Computed values

r²SCAN gives ZnMnF6 (R-3) a G of 34 GPa and a Young's modulus of 78 GPa.

r²SCAN predicts that tetragonal Sc$_{2}$Sr$_{3}$O$_{6}$ (I4/mmm, tetragonal) has an E$_{form}$ of -3.37 eV per atom.

r²SCAN gives monoclinic Zr$_{3}$Ca$_{2}$O$_{8}$ (C2/m, monoclinic) a phonon thermal conductivity κ$_{ph}$ in the direction where it is highest, from the Boltzmann equation with r2SCAN at 300 K of 7.73 W/(m·K).

HSE06 gives monoclinic Cu$_{2}$PbO$_{2}$ (C2/c, monoclinic) a net magnetization of 0.00 μB per atom.

r²SCAN predicts that tetragonal CdPd$_{3}$Zr$_{2}$ (P4/mmm, tetragonal) has an average volume per atom of 18.2 A^3/atom.

r²SCAN predicts that MgSi16O32 (P2/m) has a B$_{0}$ of 20 GPa.

r2SCAN+rVV10 predicts that monoclinic Co$_{3}$Se$_{4}$ (C2/m, monoclinic) has an average volume per atom of 16.6 A^3/atom. As measured, it has a volume of 16.29 Å³/atom (diffraction).

r2SCAN+rVV10 predicts that orthorhombic Nb$_{4}$SiTe$_{4}$ (Pbam, orthorhombic) has a B$_{0}$ of 30 GPa.

r²SCAN predicts that cubic AcN (Fm$\bar{3}$m, cubic) has a mass density of 9.44 g/cc, a signed distance to the hull of all other phases (positive above) of 5 meV per atom, an E$_{coh}$ of 5.44 eV per atom and an electronic density of states at the Fermi level N(E$_{F}$) of 0.03 per eV per atom.

r²SCAN gives cubic double perovskite OsLuBa$_{2}$O$_{6}$ an E$_{form}$ of -2.78 eV per atom.

r2SCAN+rVV10 gives monoclinic CdCu$_{2}$GeSe$_{3}$S (Cm, monoclinic) an E$_{form}$ of -0.43 eV per atom.

r²SCAN predicts that tetragonal Ag$_{3}$Cu$_{2}$ (P4/nmm, tetragonal) has an e-ph-limited resistivity at 300 K, minimised over current direction of 2.73 μΩ-cm.

MPB, on r2SCAN with the gap of HSE06 gives CaTi2O5 (Pmmn) a shortest wavelength with anomalous dispersion in a waveguide of 599 nm.

r²SCAN gives trigonal CuIr$_{2}$Sc$_{3}$ (P$\bar{3}$m1, trigonal) a hyperbolic window width ΔE of 0.00 eV, a C* (CIE L*C*h) of 15, a L* value of 76, a colour coordinate a* of 0.00, a CIE b* of 15 and a minimum ħω_p over polarizations of 4.72 eV.

HSE06 gives orthorhombic Nb$_{2}$Bi$_{2}$PbO$_{9}$ a calculated band gap of 3.45 eV. When Nb2Bi2PbO9 (Cmc21) is measured, the optical gap is 2.88 eV.

r²SCAN predicts that tetragonal SnNi$_{2}$Er$_{2}$(100) (P4/mbm, tetragonal) (no spin) has a workfunction of 3.11 eV.

r2SCAN, intrinsic part, bands filled at 300 K predicts that rhombohedral Ta$_{6}$C$_{3}$N (R3, rhombohedral) has an unconventional spin Hall conductivity (r²SCAN, spin polarisation along the spin flow) of 349 ħ/e S/cm and an intrinsic spin Hall conductivity calculated with r²SCAN of -669 ħ/e S/cm.

r2SCAN with the coupling to phonons gives orthorhombic AlScGe (Cmcm, orthorhombic) a Sommerfeld coefficient γ (r2SCAN, SOC-corrected where applicable) of 3.03 mJ/(mol K²).

HSE06 with independent particles gives tetragonal MnNaRb$_{2}$F$_{6}$ (I4/mmm, tetragonal) an Abbe number ν$_{d}$ calculated with HSE06 bands of 64.1, an electronic contribution to the relative permittivity from HSE06 bands at the independent-particle level of 2.14 and an α at 193 nm based on the HSE06 electronic structure of 1.96 per μm.

r²SCAN predicts that Mn3O4 (I41/amd) (remark: without LO-TO splitting) has a highest Γ-point phonon frequency of 629 cm⁻¹. Experimentally, it has a highest zone-centre phonon of 660 cm⁻¹ (tetragonal spinel, single crystal, 300 K, Raman scattering).

r²SCAN gives hexagonal InCo (P6/mmm, hexagonal) a B$_{0}$ of 101 GPa.

r2SCAN, for the best-conducting or the mean polarisation gives Y2Zr3Si4 (P41212) (remark: above a zero of ε1 at 0.27 eV that is too damped to count) a lowest plasmon energy ħω_p (highest-conductivity or averaged polarization) of 16.49 eV.

r²SCAN gives orthorhombic Ac$_{4}$As$_{3}$Se (Cmmm, orthorhombic) an average volume per atom of 32.9 A^3/atom.

r2SCAN, with independent particles predicts that NiAs-type BiPt has a film extinction coefficient at 248 nm of 2.20 and an optical constant n of the film at a wavelength of 248 nm of 1.61.